filled skutterudite LaOs4P12 (Im-3): theory against experiment

Debye temperature: measured: 482 K (polycrystal, calorimetric, relaxation calorimetry) | calculated: r²SCAN 514 K